crystal	space group	expt.	functional	result
ScGa(BO3)2	R-3, No. 148	-	DFT-HSE06	calculated E_g 6.51 eV
ZnO	F-43m, No. 216	ZnO (P63mc): volume 11.90 Å³/atom (293 K, diffraction)	DFT-r2SCAN	volume 11.8 Å³ per atom